How well do first-principles methods describe LaRu3Si2 (P6/mmm)?

Lattice constant c. Calculations give 3.575 Å with DFT-PBEsol and 3.593 Å with DFT-PBE. Experiment gives 3.558 Å (powder XRD at room temperature).

Lattice constant a. Calculations give 5.689 Å with DFT-PBE and 5.623 Å with DFT-PBEsol. Experiment gives 5.676 Å (powder XRD at room temperature).